Computed values

Within B3LYP, AuGaS2 [Cc, #9] is found to have a calculated largest spacing between adjacent energy levels near the Fermi level of 2.701 eV and a calculated energy separation between the highest filled and lowest empty states of 2.701 eV. Hafnium on the copper site in Cu2CdGeTe4 [I-42m, #121] (1 in every 8 substituted) was studied in HSE06 hybrid DFT, where its calculated largest spacing between adjacent energy levels near the Fermi level equals 0.444 eV and its calculated energy separation between the highest filled and lowest empty states equals 0.000 eV. Measurements on SnS2 (P-3m1) find a band gap of 2.22 eV (single crystal, n-type, grown by chlorine vapor transport). Cr substituting for Sn (site 1 of 2) in SnS2 [R-3m] (1 in 12) was studied in HISS, where its calculated largest spacing between adjacent energy levels near the Fermi level equals 1.550 eV, its calculated energy separation between the highest filled and lowest empty states equals 0.285 eV, its net spin magnetisation per cell equals 2 μ_B and its largest atomic spin magnetic moment equals 3.076 μ_B. Manganese on the gold site in Na3AuO2 [P42/mnm, #136] (1 in every 8 substituted) was studied in r2SCAN meta-GGA, where its calculated largest spacing between adjacent energy levels near the Fermi level equals 1.312 eV and its calculated energy separation between the highest filled and lowest empty states equals 1.312 eV. In experiments on undoped MgTe (phase not stated), the band gap is 3.6 eV. Germanium on the tellurium site in B8 MgTe (dopant: Ge, 4.17%) was studied in DD-RSH-CAM, where its calculated largest spacing between adjacent energy levels near the Fermi level equals 1.043 eV, its calculated energy separation between the highest filled and lowest empty states equals 1.043 eV, its net spin magnetisation per cell equals 2 μ_B and its largest atomic spin magnetic moment equals 0.724 μ_B. Rb2Sn2O3 [R-3m, #166] was studied in r2SCAN meta-GGA, where its calculated largest spacing between adjacent energy levels near the Fermi level equals 1.357 eV and its calculated energy separation between the highest filled and lowest empty states equals 1.357 eV. Gallium on the aluminum site in HfAuAl [F-43m, #216] (1 in every 16 substituted) was studied in HSE06 hybrid DFT, where its calculated largest spacing between adjacent energy levels near the Fermi level equals 0.924 eV and its calculated energy separation between the highest filled and lowest empty states equals 0.924 eV. In experiments on undoped CdS (zincblende, F-43m), the band gap is 2.4 eV (300 K, direct). Palladium on the cadmium site in zinc-blende CdS (1 in every 16 substituted) was studied in HSE06 hybrid DFT (remark: doubtful: differences from other cells or methods may come from unequal k-meshes, smearings or other settings), where its calculated largest spacing between adjacent energy levels near the Fermi level equals 0.433 eV and its calculated energy separation between the highest filled and lowest empty states equals 0.430 eV. Within r2SCAN meta-GGA, bismuth on the germanium site in ZrGeSiN4 [I212121, #24] (1 in every 4 substituted) (remark: doubtful) is found to have a calculated largest spacing between adjacent energy levels near the Fermi level of 0.530 eV. Within HSE12s, ordered Hg0.25Zn0.75Se0.5Te0.5 [R3m, #160] (remark: doubtful) is found to have a calculated largest spacing between adjacent energy levels near the Fermi level of 0.565 eV. A neutral Se-on-Te antisite (site 1 of 2) in W2Se3Te [P3m1] (36-atom cell) was studied in GW (G₀W₀@r²SCAN), where its calculated largest spacing between adjacent energy levels near the Fermi level equals 1.057 eV and its calculated energy separation between the highest filled and lowest empty states equals 1.057 eV. F substituting for O (3-fold site) in LaAlGeO5 [C2/c] (1 in 20) was studied in HSE06 hybrid DFT, where its calculated largest spacing between adjacent energy levels near the Fermi level equals 4.950 eV and its calculated energy separation between the highest filled and lowest empty states equals 0.000 eV. Within HSE06+D3(BJ), a neutral phosphorus monovacancy (next to 3 Al and 1 Ga) in GaAl2P3 [P3m1, #156] (supercell of 24 atoms) (remark: doubtful: the k-mesh, or the interpolation on it, may be too coarse) is found to have a calculated largest spacing between adjacent energy levels near the Fermi level of 1.016 eV, a net spin magnetisation per cell of 0.500 μ_B and a largest atomic spin magnetic moment of 0.038 μ_B. In the lab, undoped ZnO (P63mc) shows a band gap of 3.2 eV (bulk). A neutral O interstitial in ZnO [Pm-3n] (24-atom cell) was studied in revTPSS, where its calculated largest spacing between adjacent energy levels near the Fermi level equals 1.197 eV and its calculated energy separation between the highest filled and lowest empty states equals 1.197 eV. Measurements on undoped MgTi2O5 (pseudobrookite, Cmcm) find a band gap of 3.4 eV. Within HSE06 hybrid DFT, cobalt on the titanium site in karrooite (MgTi2O5) (1 in every 12 substituted) (remark: doubtful) is found to have a calculated largest spacing between adjacent energy levels near the Fermi level of 2.410 eV. In the lab, undoped MgSiAs2 (I-42d) shows an optical gap of 1.83 eV (at an unstated temperature). Within ωB97X, Te substituting for Mg in chalcopyrite MgSiAs2 [I-42d] (1 in 10) is found to have a calculated largest spacing between adjacent energy levels near the Fermi level of 5.157 eV and a calculated energy separation between the highest filled and lowest empty states of 5.157 eV. C substituting for N in ZnAlNO [Pca21] (1 in 8) was studied in HSE06 hybrid DFT, where its calculated largest spacing between adjacent energy levels near the Fermi level equals 1.715 eV, its calculated energy separation between the highest filled and lowest empty states equals 1.715 eV, its net spin magnetisation per cell equals 1 μ_B and its largest atomic spin magnetic moment equals 0.458 μ_B. In the lab, ZrSiO4 (I41/amd) shows a band gap of 7.1 eV (estimate from synchrotron-excited luminescence spectra). ZrSiO4 [I41/amd] was studied in DD-RSH-CAM, where its calculated largest spacing between adjacent energy levels near the Fermi level equals 8.180 eV and its calculated energy separation between the highest filled and lowest empty states equals 8.180 eV. Bi substituting for Sr in BaSr2AlO4F [I4/mcm] (1 in 8) was studied in DD-r²SCANH (remark: doubtful), where its calculated largest spacing between adjacent energy levels near the Fermi level equals 3.265 eV. Within DFT (PBEsol), lanthanum on the barium site in Ba2OsHO6 [Cm, #8] (1 in every 10 substituted) (remark: not the ground state) is found to have a calculated largest spacing between adjacent energy levels near the Fermi level of 1.160 eV and a calculated energy separation between the highest filled and lowest empty states of 0.000 eV. Chlorine on the oxygen site (site 2 of 3) in NaLi2AsO4 [Pmn21, #31] (1 in every 16 substituted) was studied in DD-PBE0 (remark: doubtful), where its calculated largest spacing between adjacent energy levels near the Fermi level equals 3.803 eV. Within RS-DDH, a neutral selenium monovacancy (4-fold site) in InGaSe3 [C2/m, #12] (supercell of 30 atoms) is found to have a calculated largest spacing between adjacent energy levels near the Fermi level of 1.709 eV and a calculated energy separation between the highest filled and lowest empty states of 1.709 eV. Measurements on undoped Se (hexagonal, P3121) find a band gap of 1.74 eV (300 K). Within PBEsol+D3, neutral interstitial selenium in Se [P212121, #19] (supercell of 32 atoms) is found to have a calculated largest spacing between adjacent energy levels near the Fermi level of 1.235 eV and a calculated energy separation between the highest filled and lowest empty states of 1.235 eV. Rh substituting for Mo in scheelite-type SrMoO4 [I41/a] (25% Rh) was studied in RS-DDH, where its calculated largest spacing between adjacent energy levels near the Fermi level equals 2.848 eV, its calculated energy separation between the highest filled and lowest empty states equals 2.848 eV, its net spin magnetisation per cell equals 1 μ_B and its largest atomic spin magnetic moment equals 0.442 μ_B.